r2SCAN with spin–orbit coupling predicts that Mn₂PdPt (I4/mmm) has an orbital magnetic moment of manganese with spins along c of 0.017 μ_B and a μ_orb of Mn (spins ∥ a) of 0.014 μ_B.
r²SCAN predicts that NdCo₂Ge₂ (I4/mmm) (remark: With all its spins parallel, the crystal lies 32 meV per spin above this order in r2SCAN, which is far less than in the model. So its spins don't follow the model, and none of these values can be relied on) has a Néel temperature T_N with the 4f magnetic moments neglected of 150 K, a T_MF (4f moments excluded) of 224 K, a spin-wave bandwidth of 210 meV and a largest spin-wave velocity of 85 km s⁻¹.
r2SCAN with spin–orbit coupling gives FeCo7 (Cmmm) a μ_orb of Fe (spins ∥ a) of 0.058 μ_B and an orbital moment μ_L of Fe for b-axis magnetisation of 0.057 μ_B.
r²SCAN gives Ba₂Pd₂Au (Immm) a principal EFG component V_zz at the Au site of -35.6 ×10²¹ V/m², a quadrupole asymmetry parameter for gold of 0.57, an unsigned quadrupole coupling constant (QCC) of Au of 470 MHz and a highest-frequency Au NQR line of 248 MHz.
r²SCAN gives Cu5Au2 (C2/m) a principal EFG component V_zz at the Au site of 3.28 ×10²¹ V/m², a quadrupole asymmetry parameter for gold of 0.10, an unsigned quadrupole coupling constant (QCC) of Au of 43.3 MHz and a highest-frequency Au NQR line of 21.7 MHz.
r2SCAN+U gives CoPO₄ (Pna2₁) an rms atomic displacement of cobalt per Cartesian direction at 0 K of 0.048 Å, an rms atomic displacement of phosphorus per Cartesian direction at 0 K of 0.048 Å and an rms atomic displacement of oxygen per Cartesian direction at 0 K of 0.068 Å.
r²SCAN gives La2AuZnSi2 (P-6m2) a G-modulus of 47.6 GPa, a modulus of elasticity of 121 GPa, a Poisson's ratio ν of 0.27, a bulk modulus B of 84.8 GPa and a universal anisotropy of 0.22.
r2SCAN with spin–orbit coupling predicts that Fe₃CoPd₄ (C2/m) has a magnetocrystalline anisotropy constant of 0.30 MJ/m³, a MCA energy of 0.051 meV per magnetic atom, a μ₀H_K of 0.55 T, a dimensionless magnetic hardness (κ) of 0.44 and a theoretical (BH)_max of 369 kJ/m³.
r²SCAN gives the 193Ir Mössbauer spectrum of BiFeIrO6 (P-31c) an Ir quadrupole splitting of 2.34 mm/s, a principal EFG component V_zz at the Ir site of 15.2 ×10²¹ V/m² and a quadrupole asymmetry parameter for iridium of 0.00.
r²SCAN predicts that PtB (R3̄m) has a principal EFG component V_zz at the Pt site of -33.0 ×10²¹ V/m² and a quadrupole asymmetry parameter for platinum of 0.00.
r2SCAN with HSE06 band edges predicts that a Na-on-Ta antisite defect (NaTa) in NaBa₃TaO₆ (R3̄c) has a (2-/-) thermodynamic transition level above the valence band edge of 1.53 eV, a (2-/-) thermodynamic transition level below the conduction band edge of 3.39 eV, a (4-/3-) thermodynamic transition level above the valence band edge of 2.09 eV and a (4-/3-) thermodynamic transition level below the conduction band edge of 2.83 eV.
r²SCAN gives CdBeSe₂ (Cm) a root-mean-square displacement of selenium atoms along a at 298 K of 0.098 Å, a √⟨u_b²⟩ of Se at 298 K of 0.101 Å and a √⟨u_c²⟩ of Se at 298 K of 0.094 Å.
r2SCAN+rVV10 gives La₅IrSe₄ (I4/mmm) a principal EFG component V_zz at the Ir site of 42.6 ×10²¹ V/m², a quadrupole asymmetry parameter for iridium of 0.00, an unsigned quadrupole coupling constant (QCC) of Ir of 840 MHz and a highest-frequency Ir NQR line of 420 MHz.
r²SCAN predicts that Sc3Pt (Pnma) has a principal EFG component V_zz at the Pt site of 22.4 ×10²¹ V/m² and a quadrupole asymmetry parameter for platinum of 0.35.
r2SCAN+U gives EuReN₃ (C2/c) a Θ_CW of 13 K.
r²SCAN gives LaMgPt₂ (R3̄m) a principal EFG component V_zz at the Pt site of 12.9 ×10²¹ V/m² and a quadrupole asymmetry parameter for platinum of 0.00.
r2SCAN with spin–orbit coupling predicts that CrNb₂Se₄ (C2/m) has a magnetocrystalline anisotropy constant of 0.16 MJ/m³.
r2SCAN with spin–orbit coupling predicts that Cr₄RhPd (F4̄3m) has a μ_orb of Cr (spins ∥ a) of 0.002 μ_B and an orbital magnetic moment of chromium with spins along c of 0.005 μ_B.
Experiment gives AgSbO3 (Fd-3m) an optical gap of 2.3 eV (at room temperature, by spectroscopic ellipsometry, on a polished pressed pellet). GW (G0W0@r2SCAN) predicts that AgSbO3 (Fd-3m) has a computed VBM–CBM gap of 2.71 eV.
r2SCAN+rVV10 shifted to the HSE06 gap predicts that (HBr)(Br₂) (P1̄) has a V_d of 9.8.
r²SCAN predicts that Ir-193 Moessbauer spectrometry of MoIrPt₂ (Pmm2) has an Ir quadrupole splitting of -0.50 mm/s, a principal EFG component V_zz at the Ir site of -3.26 ×10²¹ V/m² and a quadrupole asymmetry parameter for iridium of 0.04.
r2SCAN+U+rVV10 shifted to the HSE06 gap predicts that CsCuFe₂Cl₈ (C2/m) has a refractive index at 589 nm of 1.78.
r²SCAN predicts that CsErP₂O₇ (P2₁/c) (at 300 K) has a wavenumber below which modes carry 50% of the heat in a polycrystal with 100 nm grains of 50 cm^-1.
r²SCAN predicts that SrCaZn (P4/nmm) has a total magnetic moment per atom of 0.00 μB per atom.
r2SCAN+rVV10 gives a chalcopyrite MgGeP₂(101)/tetragonal CuGaSe₂(101) stack, fit 2 a work of separation of 0.88 J/m^2 and a potential step due to the interface dipole of -0.46 eV.
r²SCAN gives Ca2RhIr2 (Immm) a quadrupole asymmetry parameter for rhodium of 0.13.
r²SCAN predicts that Ir-193 Moessbauer spectrometry of double perovskite NaNd₂IrO₆ has an Ir quadrupole splitting of 4.33 mm/s, a principal EFG component V_zz at the Ir site of 28.0 ×10²¹ V/m² and a quadrupole asymmetry parameter for iridium of 0.14.
r²SCAN gives V₄SnC₂S (P6̄m2) a Θ_CW of 25 K and a largest spin-wave velocity of 63 km s⁻¹.
r²SCAN gives AuPuF₆ (P1̄) a total magnetic moment per atom of 0.00 μB per atom.
r2SCAN with spin–orbit coupling gives Rb₂TcI₆ (Fm3̄m) an orbital magnetic moment of technetium with spins along c of 0.098 μ_B and a μ_orb of Tc (spins ∥ a) of 0.099 μ_B.
r2SCAN+rVV10 predicts that the 197Au Mössbauer spectrum of Cs2Au2ThSe4 (C2/m) has an Au quadrupole splitting of 3.40 mm/s, a principal EFG component V_zz at the Au site of 31.8 ×10²¹ V/m² and a quadrupole asymmetry parameter for gold of 0.23.
When AgInS2 (chalcopyrite, I-42d) is measured, the band gap is 1.9 eV (direct, at unspecified low temperature, electroreflectance). GW (G0W0@r2SCAN) predicts that AgInS2 (R-3m) has a computed direct gap E_g^dir of 0.93 eV, a Z(VBM) of 0.76, a CBM quasiparticle weight Z of 0.79, a computed E_g (with SOC) of 0.93 eV and a computed smallest direct gap including spin–orbit coupling (SOC) of 0.93 eV.